## zinc blende CuCl (F-43m, no. 216)
rVV10 results
cell length a: 5.433 Å
lab value: a = 5.4 Å (sphalerite)

## CeRh3 (Pm-3m, no. 221)
MS2 results
cell length a: 4.002 Å
lab value: a = 4.023 Å (diffraction)

## Cu12Sb4S13 tetrahedrite
r2SCAN results
cell length a: 10.301 Å
lab value: a = 10.34 Å (tetrahedrite)

## CsYHgSe3 (Cmcm, no. 63)
LAK results
cell length a: 4.350 Å
lattice constant b: 16.193 Å
c-axis lattice parameter: 11.286 Å
lab value: a = 4.223, b = 15.839, c = 10.997 Å (153 K, diffraction, on the paper's own axes)

## EuMg2Sb2 (P-3m1, no. 164)
LAK results
cell length a: 4.750 Å
c-axis lattice parameter: 7.820 Å
lab value: a = 4.695, c = 7.724 Å (diffraction)

## Rh2O3 (R-3c, no. 167)
SCAN results
cell length a: 5.132 Å
c-axis lattice parameter: 13.863 Å
lab value: a = 5.13, c = 13.85 Å (powder)

## rock-salt HfN (Fm-3m)
PBE0 results
cell length a: 4.520 Å
lab value: a = 4.5 Å (NaCl type)

## TlAgTe2 (I-4m2)
revTPSS results
cell length a: 3.380 Å
c-axis lattice parameter: 19.642 Å
lab value: a = 3.92, c = 15.22 Å (298 K)